Calculated properties

Calculations on V2Fe3CoGa2 (R3m) with MACE-MPA-0 (machine-learned potential) yield an elastic constant C44 of 80.16 GPa, a Poisson's ratio (Hill average) of 0.296, a longitudinal speed of sound in a polycrystal of 6.261 km/s, a transverse speed of sound in a polycrystal of 3.372 km/s and an elastic Debye temperature of 491.0 K.
Calculations on B2 ZrRu (Pm-3m) with PBE yield a density of states within about 0.2 eV of the Fermi level of 0.304 states/eV per atom, a mean Fermi velocity of 5.992 10⁵ m/s, a shear modulus (Hill average) of 80.06 GPa, a Young's modulus (Hill average) of 209.7 GPa, an elastic constant C11 of 332.7 GPa and an elastic constant C12 of 108.6 GPa.
With PBE, we obtain for Ga2AlP3 (Imm2) a lowest optical phonon at the zone centre (negative if imaginary) of 101.3 cm⁻¹ and a mean electronic relative permittivity of 9.693.
Calculations on a sheet of NiO (+1.5% biaxial strain in its plane) with PBEsol yield a work function of 5.03 eV.
Calculations on In4TeSeS2 (P3m1) (+1.5% biaxial strain in the (0001) plane) with PET-MAD-S 1.6+D3(BJ) (machine-learned potential) yield a volume of 29.8 Å³ per atom.
Calculations on W₃NbS₄Te₄ (Pm) ((010) in-plane biaxial strain of +2.4%, no out-of-plane cell relaxation) with PBE+D3(BJ) yield a theoretical band gap of 0.00 eV.
With PBE, we obtain for Li4AsH (I41/a) a volume of 15.1 Å³ per atom.
Calculations on tetragonal perovskite barium titanate with PBE+SOC yield a volume of 13.3 Å³ per atom. As measured, BaTiO3 (P4mm) has a volume of 12.85 Å³/atom (diffraction).
With SevenNet-0 (machine-learned potential), we obtain for W2MoCrN4 (P-3m1) a formation energy of -0.40 eV per atom.
Calculations on YScSi₂O₇ (C2) (+1% strain applied along the [100] axis) with PBEsol yield a lattice constant a of 6.756 Å, a lattice constant b of 8.646 Å, a lattice constant c of 4.676 Å, a density of 3.748 g/cm³, a mean distance to the nearest neighbour of 1.732 Å and a shortest distance from Sc to its first shell of neighbours of 2.104 Å.
With PBE+D3(BJ), we obtain for SnCuO2 (P4mm) (at 4 GPa) a density of states within about 0.2 eV of the Fermi level of 0.512 states/eV per atom and a mean Fermi velocity of 3.204 10⁵ m/s.
Calculations on stannite copper cadmium tin selenide (I-42m) (biaxially strained by -1.6% in the (001) plane) with r2SCAN yield an energy relative to the unstrained cell of 2.529 meV/atom and a mean in-plane stress, positive in tension of -1.052 GPa.